Calculated properties

Compound & Symmetry & expt. & Method & Remark & Calculated band gap [eV] \\
\hline
Fr5InTe4 & P-42m, tetragonal & - & HSE06 hybrid DFT & - & 2.00 \\
MnRhB & P-62m & - & r2SCAN meta-GGA & - & 0.00 \\
KCuNiF6 & P2/m, monoclinic & - & r2SCAN+U & - & 0.00 \\
boron oxide (B2O3) & P3_2, trigonal & B2O3 (phase not stated): band gap = 9.0 eV & PBE0 & - & 11.31 \\
TlSe-type thallium indium diselenide & - & band gap = 1.1 eV & HSE06 hybrid DFT & - & 1.10 \\
K3DyF6 & P-3m1 & - & HSE06 hybrid DFT & 4f levels left out & 8.17 \\
Ca11La3Sm2O14 & P4mm, tetragonal & - & r2SCAN0 & 4f levels left out & 0.00 \\
RbZnAlF6 & Imma, orthorhombic & - & GW (G0W0@r2SCAN) & - & 9.76 \\
LaBiFe2O6 & Pmc2_1, orthorhombic & LaBiFe2O6 (orthorhombic perovskite, Pnma): band gap = 2.17 eV (ceramic, UV-Vis-NIR diffuse reflectance) & HSE06 hybrid DFT & - & 3.58 \\
BaSm2MnHPO2F2 & R3m & - & r2SCAN meta-GGA & 4f levels left out & 1.63 \\
Cs26B2P6Te7 & P-3, trigonal & - & r2SCAN meta-GGA & - & 0.72 \\
KCuS & Pnma, orthorhombic & - & r2SCAN+rVV10 & - & 1.87 \\